First-principles data

| formula | symmetry | case | theory | result | experiment |
|---|---|---|---|---|---|
| orthorhombic Ge9Si | Imm2 | - | DFT (PBEsol) | cell parameter a 4.005 angstrom; b-axis lattice constant 20.01 angstrom; c 5.653 angstrom; mass per unit volume 4.998 g/cm³; mean nearest-neighbor separation 2.439 angstrom | - |
| monoclinic Na3LiFe4O8 | C2/m | - | PBE+U | cell parameter a 10.58 angstrom; b-axis lattice constant 6.077 angstrom; c 6.370 angstrom; lattice angle β of the conventional cell 123.6 deg | - |
| Nb2C | P-3m1 | +1.6% biaxial strain in the (0001) plane | DFT (PBEsol) | cell parameter a 3.158 angstrom; c 4.898 angstrom; mass per unit volume 7.768 g/cm³; mean nearest-neighbor separation 2.194 angstrom; minimum distance from Nb to its nearest neighbors 2.194 angstrom; distance from Nb to its farthest first-shell neighbor 2.194 angstrom | unstrained Nb2C (Mo2C type, P-3m1): density = 7.85 g/cm³ (x-ray); unstrained Nb2C (Mo2C type, pseudohexagonal, P-3m1): a = 3.128, c = 4.974 Å |
| CuInSe2 | P3m1 | +2% biaxial strain in the (0001) plane | DFT (PBEsol) | cell parameter a 4.149 angstrom; c 6.639 angstrom; mass per unit volume 5.642 g/cm³; mean nearest-neighbor separation 2.471 angstrom; minimum distance from Se to its nearest neighbors 2.428 angstrom; distance from Se to its farthest first-shell neighbor 2.685 angstrom | unstrained CuInSe2 (chalcopyrite, I-42d): density = 5.77 g/cm³ |
| pre-perovskite PbTiO3 | I4/m | - | DFT (PBEsol) | cell parameter a 12.39 angstrom; c 3.771 angstrom; mass per unit volume 6.956 g/cm³; mean nearest-neighbor separation 1.914 angstrom; minimum distance from Pb to any other atom 2.233 angstrom | a = 12.385, c = 3.82 Å (293 K, diffraction); PbTiO3 (P4mm): density = 7.9 g/cm³ (single crystal) |
| CaMn2As2 | P-3m1 | -1% biaxial strain in the (0001) plane | DFT (PBE) | cell parameter a 4.117 angstrom; c 7.003 angstrom; mass per unit volume 4.842 g/cm³; mean nearest-neighbor separation 2.551 angstrom; minimum distance from Ca to its nearest neighbors 3.011 angstrom; distance from Ca to its farthest first-shell neighbor 3.011 angstrom | unstrained CaMn2As2 (trigonal CaAl2Si2-type, P-3m1): a = 4.238, c = 7.033 Å (300 K, hexagonal setting, powder XRD Rietveld) |
| rhombohedral KNbO3 | - | +2% uniaxial strain along [0001] | DFT (PBE) | cell parameter a 5.718 angstrom; c 7.201 angstrom; mass per unit volume 4.398 g/cm³; mean nearest-neighbor separation 2.070 angstrom; minimum distance from Nb to its nearest neighbors 1.887 angstrom; distance from Nb to its farthest first-shell neighbor 1.887 angstrom | unstrained KNbO3 (orthorhombic, Amm2): density = 4.621 g/cm³ (single crystal) |
| anatase IrO2 | - | - | DFT (PBEsol) | cell parameter a 3.872 angstrom; c 9.589 angstrom; mass per unit volume 10.36 g/cm³; mean nearest-neighbor separation 1.973 angstrom | IrO2 (tetragonal, P42/mnm): density = 11.7 g/cm³ (298 K) |
| GeBi2Te4 | R-3m | - | rev-vdW-DF2 | cell parameter a 4.362 angstrom; c 41.41 angstrom; mass per unit volume 7.306 g/cm³; mean nearest-neighbor separation 3.050 angstrom; minimum distance from Te to its nearest neighbors 3.016 angstrom; distance from Te to its farthest first-shell neighbor 3.273 angstrom | a = 4.318, c = 41.259 Å (trigonal, XRD), density = 7.512 g/cm³ (trigonal, calculated from X-ray cell) |
| cubic antiperovskite Ca3PbO | - | - | r2SCAN meta-GGA | cell parameter a 4.846 angstrom; mass per unit volume 5.011 g/cm³; mean nearest-neighbor separation 2.624 angstrom; minimum distance from O to its nearest neighbors 2.423 angstrom; distance from O to its farthest first-shell neighbor 2.423 angstrom | a = 4.85 Å (single crystal, 295 K, single-crystal X-ray diffraction) |
| orthorhombic HfZr2N3 | Immm | -1% biaxial strain in the (100) plane | r2SCAN meta-GGA | cell parameter a 3.249 angstrom; b-axis lattice constant 4.517 angstrom; c 9.604 angstrom; mass per unit volume 9.494 g/cm³; mean nearest-neighbor separation 2.251 angstrom; minimum distance from N to its nearest neighbors 2.243 angstrom | - |
| rhombohedral NiAgCu2 | R3m | -1% uniaxial strain along [0001] | DFT (PBE) | cell parameter a 2.683 angstrom; c 25.39 angstrom; mass per unit volume 9.243 g/cm³; mean nearest-neighbor separation 2.551 angstrom; minimum distance from Ag to its nearest neighbors 2.683 angstrom; distance from Ag to its farthest first-shell neighbor 2.753 angstrom | - |